Computed values

Mn3SnN (R-3m, #166), (0001) biaxial strain, ε = +1% by DFT (PBE) => lattice constant a 5.619 Å, lattice constant c 7.044 Å, density 7.696 g/cm³, mean distance to the nearest neighbour 2.164 Å, shortest distance from Sn to its first shell of neighbours 2.810 Å, longest distance from Sn to its first shell of neighbours 2.854 Å
Ga3As2Sb (P3m1, #156), (0001) biaxial strain, ε = -1% by DFT (PBE) => lattice constant a 4.139 Å, lattice constant c 20.57 Å, density 5.231 g/cm³, mean distance to the nearest neighbour 2.511 Å, shortest distance from Sb to its first shell of neighbours 2.599 Å, longest distance from Sb to its first shell of neighbours 2.684 Å
HfZrCl6 (P312, #149), at p = 1.5 GPa by PBE+D3(BJ) => lattice constant a 5.970 Å, lattice constant c 5.844 Å, density 4.441 g/cm³, mean distance to the nearest neighbour 2.496 Å, shortest distance from Cl to its first shell of neighbours 2.491 Å, longest distance from Cl to its first shell of neighbours 2.531 Å
HfZrCN (R3m, #160), (0001) biaxial strain, ε = -1.5% by DFT (PBEsol) => lattice constant a 3.193 Å, lattice constant c 16.05 Å, density 10.39 g/cm³, mean distance to the nearest neighbour 2.266 Å, shortest distance from Zr to its first shell of neighbours 2.282 Å, longest distance from Zr to its first shell of neighbours 2.302 Å
Pb2HfZrO6 (R3m, #160), +1% strain applied along the [11-20] axis by DFT (PBEsol) => lattice constant a 5.843 Å, lattice constant c 14.48 Å, density 9.018 g/cm³, mean distance to the nearest neighbour 2.108 Å, shortest distance from Zr to its first shell of neighbours 2.032 Å, longest distance from Zr to its first shell of neighbours 2.176 Å
ZrVN2 (P-3m1, #164), (0001) biaxial strain, ε = -1.5% by DFT (PBEsol) => lattice constant a 2.892 Å, lattice constant c 5.564 Å, density 7.009 g/cm³, mean distance to the nearest neighbour 2.122 Å, shortest distance from V to its first shell of neighbours 2.066 Å, longest distance from V to its first shell of neighbours 2.066 Å
MnFe2 (C2/m), -2.25% uniaxial strain along [100] by DFT (PBEsol) (remark: doubtful) => lattice constant a 4.175 Å, lattice constant b 2.444 Å, lattice constant c 6.015 Å, density 9.017 g/cm³, mean distance to the nearest neighbour 2.416 Å, shortest distance from Mn to its first shell of neighbours 2.419 Å
NaFe11O17 (Cm, #8) by PBE+U => lattice constant a 10.41 Å, lattice constant b 6.006 Å, lattice constant c 12.46 Å, β of the conventional cell 106.0 °
baddeleyite (zirconia), (001) biaxial strain, ε = -3% by DFT (PBEsol) => lattice constant a 4.974 Å, lattice constant b 5.056 Å, lattice constant c 5.451 Å, density 6.039 g/cm³, mean distance to the nearest neighbour 2.039 Å, shortest distance from O to its first shell of neighbours 2.000 Å; vs expt.: ZrO2 (monoclinic (baddeleyite), P21/c): a = 5.145, b = 5.208 Å (on the paper's own axes); unstrained ZrO2 (monoclinic, P21/c): density = 5.83 g/cm³ (theoretical density)
chalcopyrite CuTlSe2 by DFT (PBEsol) => lattice constant a 5.842 Å, lattice constant c 11.78 Å, density 7.036 g/cm³, mean distance to the nearest neighbour 2.468 Å, shortest distance from Tl to its first shell of neighbours 2.702 Å, longest distance from Tl to its first shell of neighbours 2.702 Å; vs expt.: a = 5.83, c = 11.6 Å (chalcopyrite, 298 K), density = 7.11 g/cm³ (chalcopyrite, low-temperature form)
HfV4S5Se5 (P3m1, #156) by PBE+D3(BJ) => lattice constant a 3.345 Å, lattice constant c 28.69 Å, density 5.599 g/cm³, mean distance to the nearest neighbour 2.443 Å, shortest distance from S to its first shell of neighbours 2.356 Å, longest distance from S to its first shell of neighbours 2.380 Å
manganese bismuth (MnBi) (P6_3/mmc, #194), at p = 4.5 GPa by DFT (PBEsol) => lattice constant a 4.137 Å, lattice constant c 5.507 Å, density 10.74 g/cm³, mean distance to the nearest neighbour 2.755 Å, shortest distance from Bi to its first shell of neighbours 2.757 Å, longest distance from Bi to its first shell of neighbours 2.757 Å; vs expt.: MnBi (NiAs type, P63/mmc) at ambient pressure: density = 9040 kg/m³; MnBi (α (low-temperature phase), P63/mmc) at ambient pressure: a = 4.283, c = 6.11 Å (298 K)
Mn3S2Se (I-4m2, #119), ferromagnetic by DFT (PBE) => lattice constant a 4.054 Å, lattice constant c 17.19 Å, density 3.621 g/cm³, mean distance to the nearest neighbour 2.464 Å
magnesium hydride (MgH2) (P4_2/mnm, #136), at p = 16 GPa by DFT (PBE) => lattice constant a 4.121 Å, lattice constant c 2.887 Å, density 1.783 g/cm³, mean distance to the nearest neighbour 1.782 Å; vs expt.: MgH2 (tetragonal, P42/mnm) at ambient pressure: density = 1.45 g/cm³ (298 K)
rock-salt PbSe (Fm-3m), -2% biaxial strain in the (111) plane by DFT (PBE) => lattice constant a 6.178 Å, density 8.069 g/cm³, mean distance to the nearest neighbour 3.089 Å, shortest distance from Se to its first shell of neighbours 3.089 Å, longest distance from Se to its first shell of neighbours 3.089 Å, strain normal to the (111) plane 2.014 %; vs expt.: unstrained PbSe (Fm-3m): a = 6.124 Å; unstrained PbSe (rock salt, Fm-3m): density = 8.26 g/cm³
NbMoCN (C2, #5) by DFT (PBEsol) => lattice constant a 6.363 Å, lattice constant b 5.054 Å, lattice constant c 5.847 Å, density 8.540 g/cm³, mean distance to the nearest neighbour 2.172 Å, β of the conventional cell 117.3 °
PdNiZn2 (P4/mmm), +0.8% uniaxial strain along [110] by DFT (PBE) => lattice constant a 3.047 Å, lattice constant c 5.745 Å, density 9.211 g/cm³, mean distance to the nearest neighbour 2.556 Å, shortest distance from Pd to its first shell of neighbours 2.641 Å, longest distance from Pd to its first shell of neighbours 3.047 Å
GaNi2Al (Fm-3m, #225) by DFT (PBEsol) => lattice constant a 5.731 Å, density 7.555 g/cm³, mean distance to the nearest neighbour 2.482 Å
FeNiBP (Pm, #6) by DFT (PBEsol) => lattice constant a 4.091 Å, lattice constant b 3.219 Å, lattice constant c 5.742 Å, density 6.873 g/cm³, mean distance to the nearest neighbour 2.049 Å, β of the conventional cell 92.70 °
CaScMn2O6 (Pmn21) by PBE+U => lattice constant a 7.519 Å, lattice constant b 5.477 Å, lattice constant c 5.220 Å
Bi2TiWO8 (C2), -1.2% uniaxial strain along [010] by DFT (PBE) => lattice constant a 7.105 Å, lattice constant b 11.31 Å, lattice constant c 5.046 Å, density 8.157 g/cm³, mean distance to the nearest neighbour 1.950 Å, shortest distance from W to its first shell of neighbours 1.853 Å
SnWS4 (P2/m), at 2 GPa by rev-vdW-DF2 => lattice constant a 5.378 Å, lattice constant b 3.423 Å, lattice constant c 6.540 Å, density 5.948 g/cm³, mean distance to the nearest neighbour 2.438 Å, shortest distance from S to its first shell of neighbours 2.373 Å
LuTaO4 (P-4m2), at 4 GPa by DFT (PBEsol) => lattice constant a 3.510 Å, lattice constant c 5.177 Å, density 10.93 g/cm³, mean distance to the nearest neighbour 2.065 Å, mean distance from the Lu site to its 8 nearest neighbours 2.250 Å; vs expt.: LuTaO4 (phase not stated) at ambient pressure: density = 9.75 g/cm³
Li2AgSn (F-43m, #216) by DFT (PBEsol) => lattice constant a 6.481 Å, density 5.867 g/cm³, mean distance to the nearest neighbour 2.806 Å; vs expt.: a = 6.552 Å (Li2EX series)
PdCrO2 (C2/m, #12), (001) biaxial strain, ε = +3% by DFT (PBE) => lattice constant a 5.151 Å, lattice constant b 3.066 Å, lattice constant c 6.238 Å, density 6.663 g/cm³, mean distance to the nearest neighbour 2.004 Å, shortest distance from Pd to its first shell of neighbours 2.022 Å
Mg2GeO4 (P-3m1), +0.5% biaxial strain in the (0001) plane by DFT (PBE) => lattice constant a 6.096 Å, lattice constant c 4.984 Å, density 3.835 g/cm³, mean distance to the nearest neighbour 1.874 Å, shortest distance from Mg to its first shell of neighbours 2.050 Å, longest distance from Mg to its first shell of neighbours 2.244 Å; vs expt.: unstrained Mg2GeO4 (olivine, Pnma): density = 4.04 g/cm³
InAlN2 (P3m1, #156), (0001) biaxial strain, ε = +2% by DFT (PBE) => lattice constant a 3.403 Å, lattice constant c 5.447 Å, density 5.161 g/cm³, mean distance to the nearest neighbour 1.983 Å, shortest distance from N to its first shell of neighbours 1.883 Å, longest distance from N to its first shell of neighbours 2.212 Å
Si3As3N (P6_3/m, #176), (0001) biaxial strain, ε = -1.5% by r2SCAN meta-GGA => lattice constant a 9.116 Å, lattice constant c 3.885 Å, density 3.837 g/cm³, mean distance to the nearest neighbour 2.005 Å, shortest distance from As to its first shell of neighbours 2.357 Å, longest distance from As to its first shell of neighbours 2.358 Å
GeSSe (P3m1, #156) by rev-vdW-DF2 => lattice constant a 3.528 Å, lattice constant c 5.946 Å, density 4.757 g/cm³, mean distance to the nearest neighbour 2.495 Å; vs expt.: GeSSe (α): density = 4 g/cm³
Ba3TiO5 (I4/mcm, #140), at p = 8 GPa by DFT (PBE) => lattice constant a 7.147 Å, lattice constant c 11.74 Å, density 5.980 g/cm³, mean distance to the nearest neighbour 2.205 Å, shortest distance from Ba to its first shell of neighbours 2.610 Å, longest distance from Ba to its first shell of neighbours 2.958 Å
Si2GeN4 (P21/m), -2% uniaxial strain along [100] by DFT-LDA => lattice constant a 7.547 Å, lattice constant b 2.958 Å, lattice constant c 7.745 Å, density 4.056 g/cm³, mean distance to the nearest neighbour 1.737 Å, shortest distance from Ge to its first shell of neighbours 1.809 Å
Pt4S3Se5 (P3m1, #156), (0001) biaxial strain, ε = +1.2% by r2SCAN+D3(BJ) => lattice constant a 3.701 Å, lattice constant c 20.32 Å, density 8.758 g/cm³, mean distance to the nearest neighbour 2.473 Å, shortest distance from Se to its first shell of neighbours 2.496 Å, longest distance from Se to its first shell of neighbours 2.507 Å